Calculated properties

We ran MACE-MPA-0 (machine-learned potential) on Re2CoAl3 [P4/mmm, No. 123] and found that its V/N is 13 Å3/atom.

We ran PET-OMat-S (machine-learned potential) on Mg2LaTaSe6 [R-3, No. 148] and found that its single-crystal elastic constant C44 is 29.48 GPa, its Voigt-Reuss-Hill Poisson ratio ν_VRH is 0.289, its polycrystalline longitudinal sound velocity is 3.933 km s⁻¹, its v_t (polycrystal) is 2.142 km s⁻¹ and its Debye temperature from elastic wave velocities is 238.9 K.

When RbH2SI [Pmma, No. 51] is calculated with HSE06, the calculated E_g (direct) is 4.809 eV.

When calcium disulfide (CaS2) [Cmcm, No. 63] is calculated with r2SCAN, the V/N is 25 Å3/atom.

When Sr3ZnN2O [P4/mmm, No. 123] is calculated with PBEsol, the V/N is 18 Å3/atom.

We ran PET-OMAD-S+D3(BJ) (machine-learned potential) on In3Ga3P5Bi [Cm, No. 8] and found that its Voigt–Reuss–Hill shear modulus is 27.69 GPa, its Hill-averaged Young's modulus is 73.06 GPa, its maximum zone-centre vibrational frequency of the computational cell is 363.8 cm⁻¹, its Voigt-Reuss-Hill Poisson ratio ν_VRH is 0.319, its polycrystalline longitudinal sound velocity is 4.403 km s⁻¹ and its v_t (polycrystal) is 2.270 km s⁻¹.

When Ag4SiGeSe2S4 [Cm, No. 8] is calculated with PBEsol, the V/N is 22 Å3/atom.

We ran HSE06 on tungsten mononitride (WN) [Cm, No. 8] and found that its DOS within ~0.2 eV of E_F is 0.092 states/eV per atom.

When Si3Ge2Sn [P3m1, No. 156] is calculated with HSE06, the a is 4.021 Å, the c lattice constant is 9.919 Å, the mass density is 4.163 g/cm3, the average nearest-neighbor distance ⟨d_NN⟩ is 2.428 Å, the shortest center-to-vertex distance in the Si coordination polyhedron is 2.383 Å and the largest Si–ligand distance in the first coordination shell is 2.595 Å.

We ran HSE06+D3(BJ) on zinc telluride (ZnTe) [C2/m, No. 12] and found that its V/N is 26 Å3/atom. When ZnTe (F-43m) is measured, the volume is 28.22 Å³/atom (diffraction).

We ran r²SCAN-L on MgCdZnO3 [P-3m1, No. 164] ([0001] axis strained uniaxially by -1%) and found that its ΔE vs. the undeformed cell is 0.744 meV per atom and its tension-positive uniaxial stress is -2.322 GPa.

When PbCrF6 [R-3, No. 148] is calculated with SevenNet-0 (machine-learned potential) (remark: doubtful: it relaxed to a cell whose proportions differ from the given one's by over 8%; without LO-TO splitting), the highest-frequency Γ mode without LO–TO splitting is 419 cm⁻¹.

When Heusler Co2FeSi is calculated with PET-OMat-S (machine-learned potential) (remark: without LO-TO splitting), the highest-frequency Γ mode without LO–TO splitting is 297 cm⁻¹.

When ordered SnSe0.5S1.5 [R-3m, No. 166] ((0001) plane strained biaxially by +2.4%) is calculated with r2SCAN (remark: doubtful), the ε_∞ (isotropic average) is 6.812 and the isotropically averaged refractive index n(λ → ∞) is 2.610.

When MgAg2SiSe4 [I-42m] is calculated with HSE06, the lowest q = 0 optical phonon frequency ν_opt (minus sign if imaginary) is 43.31 cm⁻¹.

When TiRhCu2 [I4/mmm, No. 139] is calculated with PET-OMAD-S (machine-learned potential) (remark: without LO-TO splitting), the highest-frequency Γ mode without LO–TO splitting is 252 cm⁻¹.

When ordered Sn0.75Ge0.25O2 [P-4m2, No. 115] (under an applied pressure of 2.5 GPa) is calculated with r2SCAN, the lowest q = 0 optical phonon frequency ν_opt (minus sign if imaginary) is 52.53 cm⁻¹.

When HfRuSi [Pnma, No. 62] is calculated with LDA (remark: doubtful: the average over energy may be far from the value at the Fermi level itself, and can even change the other way), the DOS within ~0.4 eV of E_F is 0.476 states/eV per atom.

We ran GAM on CuHg2GaSe4 [I-4, No. 82] ([110]–[001] shear strain: +1.5%) (remark: without LO-TO splitting) and found that its highest-frequency Γ mode without LO–TO splitting is 207 cm⁻¹.

We ran HSE06 on In3Ga3Sb2As4 [Cm, No. 8] and found that its formation energy is -0.3 eV per atom.

We ran HSE06 on RuNiP [P-62m, No. 189] (remark: doubtful: it includes the strain energy of another functional's geometry) and found that its formation energy is -0.6 eV per atom.

We ran PBEsol on Ag2Co5 [I4/mmm, No. 139] and found that its v_t (polycrystal) is 2.512 km s⁻¹ and its Debye temperature from elastic wave velocities is 364.3 K.

When La4SeS3Po2 [Cm, No. 8] is calculated with PBEsol, the effective mass of electrons is 0.58 m0.

When Sr2Pd3Ge [R-3m] is calculated with HSE06, the V/N is 21 Å3/atom.

We ran r²SCAN-L on Au7Sn [Fm-3m, No. 225] and found that its calculated bandgap energy is 0.0 eV.

When ScInWO6 [P-31c, No. 163] is calculated with PBEsol (remark: doubtful), the hole conductivity effective mass (directional harmonic mean) is 1.998 m0.

We ran HSE06 on ordered HgSe0.5Te0.5 [Pmn21, No. 31] and found that its calculated bandgap energy is 0.0 eV.

When Zn2Hg2SSeTe2 [Cmm2, No. 35] is calculated with Stillinger-Weber (force field), the lowest q = 0 optical phonon frequency ν_opt (minus sign if imaginary) is 53.89 cm⁻¹.

We ran LDA on LuNi4Sn [Cmmm, No. 65] and found that its DOS within ~0.2 eV of E_F is 0.740 states/eV per atom.

We ran r2SCAN on B2Al2NAsP2 [C2, No. 5] and found that its hole conductivity effective mass (directional harmonic mean) is 0.336 m0, its maximum zone-centre vibrational frequency of the computational cell is 771.1 cm⁻¹ and its excess enthalpy over a mechanical mixture of C2 B2Al2NP3 and C2 B2Al2NAs3 is -18.40 meV per atom.

When HfZrSnS6 [R3, No. 146] is calculated with r²SCAN+D3(BJ) (remark: without LO-TO splitting), the highest-frequency Γ mode without LO–TO splitting is 332 cm⁻¹.

When Sn6STe5 [P-3m1, No. 164] (same cell size and shape as Pb6STe5) is calculated with r2SCAN (remark: without LO-TO splitting), the highest-frequency Γ mode without LO–TO splitting is 165 cm⁻¹.